First-principles data

Ag2 As1 Mn2 S6 (C2)
functional: PBEsol+DMFT
calculated energy gap: 0.00 eV

Fe1 Na1 P1 (P4/nmm), at 4.5 GPa
functional: DFT (LDA)
calculated energy gap: 0.00 eV

Be1 Cu1 Ga1 Se3 (Cm), Cm order with 57% unlike pairs
functional: optB86b-vdW
calculated energy gap: 0.00 eV

TiIr2Al (Fm-3m)
functional: DFT-HSE06
calculated energy gap: 0.00 eV

Hf3MoC3N (Amm2)
functional: PBEsol+DMFT
calculated energy gap: 0.00 eV

Co2 Mn1 Pt5 (Cmmm)
functional: DFT-r2SCAN
calculated energy gap: 0.00 eV

Cr1 F6 Ta1 (I4/mmm)
functional: DFT-HSE06
calculated energy gap: 0.71 eV

N4 Nb1 O2 Sc2 Ta1 (Pm)
functional: DFT-HSE06
calculated energy gap: 3.34 eV

C$_{11}$H$_{17}$NO$_{3}$ (P1), at 4 GPa
functional: DFT (LDA)
calculated energy gap: 3.99 eV

Fe1 Se2 Tl1 (C2/m), -3% uniaxial strain along [010]
functional: DFT-HSE06
remark: not the ground state; doubtful
calculated energy gap: 0.00 eV
expt.: unstrained Fe1 Se2 Tl1 (C2/m): band gap 0.68 eV (electrical conductivity vs temperature)

Nb3AlN2 (P63/mmc), -1% biaxial strain in the (0001) plane
functional: HISS
calculated energy gap: 0.00 eV

cubic GeTe (Fm-3m)
functional: HSEsol
calculated energy gap: 0.37 eV
expt.: GeTe (distorted rock salt, R3m): band gap 0.6 eV